Computed values

According to PBEsol+DMFT, FeRuZn6 in Cmcm (+1.5% shear strain between [010] and [001]) has a largest lasting magnetic moment of any d shell in the paramagnetic regime of 1.846 μ_B and a largest instantaneous d-shell magnetic moment of 2.152 μ_B.
At the vdW-DF level, ZnPb$_3$S$_2$Se$_2$ in P3m1 (remark: doubtful: it relaxed to a cell whose proportions differ from the given one's by over 8%) shows an average electron effective mass of 0.55 m_0.
At the r2SCAN meta-GGA level, a 2D slab of HfSSe shows a theoretical electronic band gap of 1.24 eV.
At the evGW0@r²SCAN level, AlIn$_5$YN$_7$ in R3m (under biaxial strain of +2% in the (0001) plane) shows a theoretical electronic band gap of 1.06 eV.
According to DFT (PBEsol), Co$_6$BGa$_2$ in P$\bar{6}$2m (AFM, alternating (0001) planes) has a total magnetic moment per atom of 0.00 Bohr magnetons per atom.
According to HSE06 hybrid DFT, ordered AgInSe$_{1.25}$S$_{0.75}$ in P1 (under biaxial strain of -1% in the (001) plane) has a d$_{max}$ from S to its first coordination shell of 2.597 Å and a strain component in the direction normal to (001) of 1.137 %.
According to DFT (PBEsol), a 2D slab of Ga$_2$InTeSe$_2$ has a theoretical minimum direct band gap of 1.179 eV.
At the r2SCAN meta-GGA level, Zr$_5$Te$_4$ in I4/m (under biaxial strain of +1.6% in the (001) plane) shows a length of lattice vector a of 11.03 Å, a c of 3.831 Å, a mass density of 6.882 g/cc, an average nearest-neighbor distance ⟨d$_{NN}$⟩ of 2.957 Å, a minimum first-shell distance around Te of 2.937 Å and a d$_{max}$ from Te to its first coordination shell of 3.123 Å. As measured, unstrained Zr5Te4 (I4/m) has a = 10.766, c = 3.842 Å (293 K, diffraction).
At the MACE-MPA-0 (machine-learned potential) level, SnSrSe$_2$ in Cm (remark: without LO-TO splitting) shows a highest optical phonon frequency at Γ of 145 cm⁻¹.
At the DFT (PBEsol) level, Ta$_2$FeGaO$_8$ in Cm shows a total magnetic moment per atom of 0.42 Bohr magnetons per atom.
At the DFT (PBEsol) level, Ni3Cd in I4/mmm (no spin) shows a density of electronic states g(E) within roughly 0.4 eV on either side of the Fermi level of 1.573 states/eV per atom and a total energy relative to the FM-initialised calculation of 10.70 meV per Ni atom.
According to SevenNet-0 (machine-learned potential), Co5Ni3Fe2 in Amm2 has a Voigt–Reuss–Hill shear modulus of 59.13 GPa, a Hill-averaged Young's modulus of 151.7 GPa, a Voigt-Reuss-Hill Poisson ratio ν$_{VRH}$ of 0.282, a polycrystalline P-wave velocity of 4.670 km/s, a transverse sound velocity v$_t$ of the polycrystalline aggregate of 2.572 km/s and a Debye temperature (elastic) of 385.8 K.
At the r2SCAN meta-GGA level, Cu$_4$Ni$_5$Ge$_2$Sb in P3m1 (remark: doubtful: the cells may differ in a second way, such as a distortion that only some of them made, so their differences needn't come from the stated change) shows a density of electronic states g(E) within roughly 0.4 eV on either side of the Fermi level of 0.465 states/eV per atom.
According to HSE06 hybrid DFT, beta′-MoO$_3$ in P2$_1$/c has a theoretical minimum direct band gap of 2.764 eV. Experimentally, MoO3 (orthorhombic alpha-MoO3, Pnma) has a smallest direct gap of 3.2 eV (nanostructure, diffuse reflectance spectroscopy).
According to DFT (PBEsol), ordered LaPt$_2$Ga$_{0.5}$Al$_{1.5}$ in P$\bar{4}$m2 has an atomic volume of 19.1 Å³ per atom.
At the HSE06 hybrid DFT level, Cs4RbAuO2Te in P4/mmm shows a theoretical electronic band gap of 2.23 eV.